| Formula | Symmetry | Functional | Remark | Bulk modulus B [GPa] | expt. |
|---|---|---|---|---|---|
| Co3Pd2Ni3 | P3m1 | PBEsol | - | 221 | - |
| monoclinic In8AlGaP4Sb6 | C2, monoclinic | MACE-MPA-0 (machine-learned potential) | - | 51 | - |
| ZrSc2Pt3Zn3 | Amm2 | r²SCAN | - | 136 | - |
| PtTi<sub>2</sub>V | Ama2, no. 40 | r²SCAN | - | 190 | - |
| AuNbSe<sub>2</sub> | P6<sub>3</sub>/mmc, no. 194 | PBEsol | - | 97 | - |
| CMgNb<sub>2</sub> | Cm, no. 8 | r²SCAN | - | 131 | - |
| Al<sub>5</sub>Ni<sub>2</sub>RuTi<sub>2</sub> | P4/mmm, no. 123 | PBEsol | - | 146 | - |
| ScAlN2 | P-4m2 | PBEsol | - | 169 | - |
| InIrY<sub>2</sub> | P4/mmm, no. 123 | SevenNet-0 (machine-learned potential) | doubtful: it relaxed to a cell whose proportions differ from the given one's by over 8% | 55 | - |
| Mn4CoTe6 | R-3 | PBEsol | - | 52 | - |
| CoPt5Cu4 | P4/mmm | r²SCAN | - | 214 | - |
| HgSnS | P3m1 | PBEsol | doubtful: it relaxed to a cell whose proportions differ from the given one's by over 8% | 28 | - |
| H<sub>6</sub>K<sub>2</sub>LiRh | Fm-3m, no. 225 | PET-OMAD-S (machine-learned potential) | - | 27 | - |
| In<sub>8</sub>Mg | I4/mmm, no. 139 | PBEsol | - | 44 | - |
| CFe<sub>3</sub>Mg | Pm-3m, no. 221 | SevenNet-0 (machine-learned potential) | - | 173 | - |
| AlGe<sub>2</sub>La | P-3m1, no. 164 | HSEsol | - | 77 | - |
| CaGa<sub>6</sub>Ni<sub>2</sub>Pd<sub>2</sub> | Amm2, no. 38 | PET-OMat-S (machine-learned potential) | - | 99 | - |
| Sc6N5 | C2/m | MACE-MPA-0 (machine-learned potential) | - | 149 | - |
| Zr4Ti4Zn4Ga3Si | I222 | PET-MAD-S 1.6 (machine-learned potential) | - | 109 | - |
| Ir4Rh5Ni | P4/mmm | MACE-MPA-0 (machine-learned potential) | - | 334 | - |
| Zn6S2Te3Se | P1 | PET-MAD-S 1.6 (machine-learned potential) | - | 56 | - |
| geikielite (MgO<sub>3</sub>Ti) | - | rigid-ion Morse (force field) | - | 165 | bulk modulus = 161 GPa (single crystal, high-pressure single-crystal X-ray diffraction) |
| NbNi2Zn3 | P4/mmm | PET-OMat-S (machine-learned potential) | - | 145 | - |
| LaRhNiGa2 | P4/nmm | PBEsol | - | 119 | - |
| Li3AcAs2 | C2/m | PBEsol | - | 51 | - |
| Ni10HgAu | C2/m | SevenNet-0 (machine-learned potential) | - | 182 | - |
| Co<sub>5</sub>FeNi<sub>6</sub> | Immm, no. 71 | PET-OMat-S (machine-learned potential) | - | 192 | - |
| Pd<sub>3</sub>PtZn<sub>2</sub> | P4/mmm, no. 123 | r²SCAN | - | 182 | - |
| Co<sub>2</sub>Ga<sub>2</sub>Y | P4/nmm, no. 129 | MACE-MPA-0 (machine-learned potential) | - | 102 | - |
| Au<sub>2</sub>CaGa<sub>2</sub>Sr | P-3m1, no. 164 | PBEsol | - | 61 | - |
| Fe<sub>7</sub>Mn | I4/mmm, no. 139 | PBEsol | - | 233 | - |
| CdHg<sub>3</sub>MgS<sub>5</sub> | R3m, no. 160 | PBEsol | - | 60 | - |